Computed values

ordered Sn₀.₃₇₅Si₀.₃₇₅Ge₀.₂₅ [Cm] / GGA-PBEsol / enthalpy of formation: 0.1 eV atom⁻¹
CdI2-type hafnium(IV) selenide, +3% [1-100]/[0001] shear strain / HSE06+D3 / calculated E_g (direct): 2.213 eV / energy difference ΔE with respect to the unstrained lattice: 0.424 meV atom⁻¹ / τ: 0.167 GPa; vs lab value: unstrained HfSe2 (1T, P-3m1): smallest direct gap = 2.02 eV (reflectivity)
RbCuSe [P6₃/mmc], keeping the KCuSe lattice / GGA-PBEsol / calculated E_g (direct): 0.411 eV
Hg₄Cu [I4/mmm] / HSE06 hybrid DFT / calculated energy band gap: 0.0 eV
MnZnSn₂O₆ [R3] / HISS / calculated energy band gap: 3.3 eV
Ba₂Sn₃O₈ [C2/m], biaxial ε_∥ = -1.5%, (001) plane / rigid-ion Morse (force field) / lowest zone-centre optic mode frequency (negative when imaginary): 80.78 1/cm
In₅NP₂As₂ [R3m], biaxial ε_∥ = -0.8%, (0001) plane / r2SCAN meta-GGA / calculated energy band gap: 0.0 eV
In2GaPAs2 [Imm2] / HSE06 hybrid DFT / conduction-band effective mass: 0.05 m0
Sr₂Ru₄Ge₂AsP [Amm2], biaxial ε_∥ = +2%, (100) plane / r2SCAN meta-GGA (remark: without LO-TO splitting) / top zone-centre optical mode: 378 1/cm
Ta₃TeS [Cmcm] / r²SCAN+D3(BJ) / density of electronic states g(E) within roughly 0.4 eV on either side of the Fermi level: 0.554 states/eV per atom / highest phonon frequency at q = 0 for the cell used in the calculation: 302.7 1/cm / ΔE_mix vs. I4/mmm Ta₃Te₂ and I4/mmm Ta₃S₂: -7.897 meV atom⁻¹
ZrRhCo₄ [F-43m] / OFR2 / net spin moment: 1.1 μ_B/atom
AlB2-type VB2 [P6/mmm], +1.5% uniaxial strain along [0001] / N12 / density of electronic states g(E) within roughly 0.2 eV on either side of the Fermi level: 0.436 states/eV per atom / average electron speed at the Fermi level: 4.490 10⁵ m/s / energy difference ΔE with respect to the unstrained lattice: 2.619 meV atom⁻¹ / uniaxial tensile stress (negative in compression): 7.502 GPa
HfV3C2N2 [Pmmm] / HSE12 / density of electronic states g(E) within roughly 0.2 eV on either side of the Fermi level: 0.185 states/eV per atom
Ba₂ZrMnO₆ [Fm-3m] / PET-OMat-S (machine-learned potential) (remark: not the ground state; without LO-TO splitting) / top zone-centre optical mode: 688 1/cm
HfZrMoAu [F-43m] / PET-OMat-S (machine-learned potential) / K_0: 153 GPa
SbO₂At [Cmcm], biaxial ε_∥ = +1%, (001) plane / HSE06+D3(BJ) / atomic volume: 19 Å³/atom
Rh2PdSn [I4/mmm] / r2SCAN meta-GGA / phonon-limited in-plane resistivity ρ_ab at 300 K: 32.69 micro-ohm cm / phonon-limited resistivity along the c axis at 300 K: 21.72 micro-ohm cm / λ_ep: 0.543 / conduction-electron mean free path at 300 K: 3.799 nm
KNa2Sb [Fm-3m] / HSE06 hybrid DFT / enthalpy of formation: -0.5 eV atom⁻¹
RbPBr₆ [C2/m], biaxial ε_∥ = -1.5%, (001) plane / GGA-PBEsol / lowest zone-centre optic mode frequency (negative when imaginary): 23.92 1/cm
BSiSbN₄ [R3] / GGA-PBEsol / calculated energy band gap: 2.5 eV
WGe₂ (tungsten digermanide) [I4/mmm], +1% [110] uniaxial strain / HSE06 hybrid DFT / atomic volume: 15 Å³/atom
Nb₃IrNi₂ [P4/mmm] / r2SCAN meta-GGA / atomic volume: 15 Å³/atom
Ga₂AlB₂As₅ [R3m] / PET-OMat-S (machine-learned potential) / elastic stiffness c44: 42.95 GPa / isotropic Poisson ratio (VRH): 0.245 / empirical Vickers hardness estimate: 7.214 GPa / polycrystalline P-wave velocity: 5.456 km s⁻¹ / polycrystalline shear wave velocity: 3.169 km s⁻¹ / θ_D from the mean sound velocity: 388.0 K
Y₂IrNi₃ [R-3m] / HSE06 hybrid DFT / enthalpy of formation: -0.5 eV atom⁻¹